Simulation summary

PET-OMAD-S (machine-learned potential) run on MgScPtAu [F4̄3m] finished: bulk modulus = 116 GPa
r2SCAN meta-GGA run on CsRbCd₂P₂ [P4mm] (remark: without LO-TO splitting) finished: highest-frequency Γ mode without LO–TO splitting = 245 cm-1
HSE06 hybrid DFT run on chalcopyrite CuGaTe₂, +1.5% uniaxial strain along [001] finished: ⟨ε⊥⟩ = -0.518 %
DFT-LDA run on NbPd2 [Immm] (remark: without LO-TO splitting) finished: highest-frequency Γ mode without LO–TO splitting = 207 cm-1
r2SCAN meta-GGA run on V₂Mn₃ [I4/mmm] (remark: doubtful: a missing or small moment may come from starting with too little spin, or none) finished: electronic density of states near the Fermi level (within about 0.2 eV) = 0.957 states/eV per atom
HISS run on Al2In2PAsSb2 [Cm], -1.5% uniaxial strain along [100], other dimensions held finished: calculated bandgap energy = 0.86 eV
PBEsol+SOC run on MnNi₃Ga₂ [P3̄m1], -1.5% biaxial strain in the (0001) plane finished: electronic density of states near the Fermi level (within about 0.2 eV) = 0.599 states/eV per atom, largest single-site spin moment (m_max) = 3.281 μ_B, largest orbital moment magnitude on any atom = 0.015 μ_B
GGA-PBEsol run on ramsdellite-type TiO₂ (remark: doubtful: two programs disagree under PBEsol) finished: total (electronic + ionic) dielectric constant = 63.7; vs experiment: TiO2 (rutile, P42/mnm): static permittivity 100 (ceramic)
HSE06 hybrid DFT run on Ni₂AuSi [P4/mmm] finished: minimum optical phonon frequency ω_min at the Γ point (imaginary modes negative) = -36.39 cm-1
Stillinger-Weber (force field) run on Hg₂Cd₃S₂Te₃ [R3m] finished: c44 = 19.68 GPa, isotropic Poisson ratio (VRH) = 0.311, isotropic aggregate VP = 3.429 km/s, S-wave velocity of the polycrystalline material = 1.794 km/s, elastic-constant Debye temperature TD = 192.3 K
r2SCAN meta-GGA run on MnPb₂ [I4/mcm], +3% shear strain between [110] and [001] finished: net magnetization = 0.00 μB/atom
GGA-PBEsol run on FeB-type HfSi [Pnma] finished: mean atomic volume = 16.7 A^3/atom; vs experiment: volume 16.97 Å³/atom (diffraction)